First-principles data

crystal  symmetry  system  experiment  method  result
rhombohedral ordered Al0.5In1.5O3  #146  -1% biaxial strain in the (10-10) plane  -  HSE06@PBE  calculated energy gap 3.12 eV
K2AgVSe4  Fddd  -1% biaxial strain in the (001) plane  K2AgVSe4 (Fddd): a = 5.972, b = 13.302, c = 23.099 Å (diffraction, on the paper's own axes)  PBEsol  a 5.817 Å; lattice parameter b 13.05 Å; unit-cell edge length c 23.06 Å; density 4.196 g/cm^3; nearest-neighbor distance averaged over all atoms 2.583 Å; shortest V nearest-neighbour distance 2.303 Å